[RPBE] GaSb [I-4m2, no. 119], -2.25% [110] uniaxial strain: density of states within about 0.2 eV of the Fermi level = 0.428 states/eV per atom, mean Fermi velocity = 11.23 10⁵ m/s, uniaxial stress, positive in tension = -1.956 GPa
[SevenNet-l3i5 (machine-learned potential)] BLiSe₂ [P3m1, no. 156]: elastic constant C44 = 9.11 GPa, Poisson's ratio (Hill average) = 0.377, longitudinal speed of sound in a polycrystal = 4.053 km/s, transverse speed of sound in a polycrystal = 1.802 km/s, elastic Debye temperature = 230.2 K
[PBEsol] MoN₂V [P-6m2, no. 187], under biaxial strain of +2% in the (0001) plane: lowest optical phonon at the zone centre (negative if imaginary) = 146.0 cm⁻¹
[PBE] S₂V, 2D sheet: spin polarisation near the Fermi level = -0.53 %
[r²SCAN] quartz-type AlAsO₄: volume = 13.8 Å³ per atom; vs experiment: volume = 13.63 Å³/atom (293 K, diffraction)
[PBEsol] YInN2 [P-3m1], at 4 GPa: volume = 13.1 Å³ per atom
[MACE-MPA-0 (machine-learned potential)] IrCoCuAl [F-43m]: formation energy = -0.27 eV per atom
[SevenNet-l3i5 (machine-learned potential)] Ba₂O₉SrTi₃ [Cmmm, no. 65], under biaxial strain of +1% in the (001) plane: energy relative to the unstrained cell = 2.391 meV/atom, mean in-plane stress, positive in tension = 2.934 GPa
[PBE] Re₄Ru [I4/mmm, no. 139], at 3 GPa: lattice constant a = 2.743 Å, lattice constant c = 19.45 Å, density = 19.21 g/cm³, mean distance to the nearest neighbour = 2.727 Å, mean distance from the Re site to its 12 nearest neighbours = 2.749 Å
[r²SCAN] C₂SiSn [P6₃mc, no. 186]: calculated band gap = 1.89 eV
[LDA] HfO₆Sr₂Zr [P4/mmm, no. 123]: calculated smallest direct gap = 3.651 eV
[LDA] ScGaAlInO6 [R3]: lowest optical phonon at the zone centre (negative if imaginary) = 153.4 cm⁻¹
[r²SCAN] orthorhombic perovskite BaO₃Ti, under biaxial strain of -2.4% in the (100) plane: volume = 12.7 Å³ per atom; vs experiment: unstrained BaO3Ti (Amm2): volume = 12.87 Å³/atom (diffraction)
[PBEsol] Ag₃Ti₅ [Amm2, no. 38]: calculated band gap = 0.00 eV
[PBE] CdSeSnTe [Cm, no. 8]: formation energy = -0.36 eV per atom
[PBE] Ta3CoNi2C [Fd-3m]: formation energy = -0.36 eV per atom
[SevenNet-l3i5 (machine-learned potential)] CdGa₂GeN₄ [I-4, no. 82], under biaxial strain of -1.5% in the (001) plane: volume = 12.5 Å³ per atom
[vdW-DF-C09] GeO₈SiSn₂ [Pmmm, no. 47], -1.6% [100] uniaxial strain: hole mass (harmonic mean over directions) = 1.630 m_e
[MS2] CdMg₅O₆ [C2/m, no. 12]: electron effective mass = 0.33 electron masses
[SevenNet-l3i5 (machine-learned potential)] RuS₂ [Pa-3, no. 205], lattice parameters set to RuSe₂ values (remark: without LO-TO splitting): highest zone-center phonon = 297 cm⁻¹
[PBEsol] Cu₂La [P6/mmm, no. 191]: density of states within about 0.2 eV of the Fermi level = 0.585 states/eV per atom, mean Fermi velocity = 5.485 10⁵ m/s
[PBEsol] C₂Mn₅ [C2/c, no. 15]: volume = 8.8 Å³ per atom; vs experiment: volume = 9.66 Å³/atom (298 K, diffraction)
[LDA] Fe₂SbTe [P-6m2, no. 187]: density of states within about 0.2 eV of the Fermi level = 0.835 states/eV per atom, mean Fermi velocity = 3.202 10⁵ m/s, spin polarisation near the Fermi level = -22.30 %, largest spin moment on one atom = 1.211 μB
[PET-MAD-S 1.6 (machine-learned potential)] BiSbTe₃ [Cc, no. 9] (remark: without LO-TO splitting): highest zone-center phonon = 164 cm⁻¹; vs experiment: BiSbTe3 (alloy, R-3m): highest zone-centre phonon = 155.5 cm⁻¹ (Raman)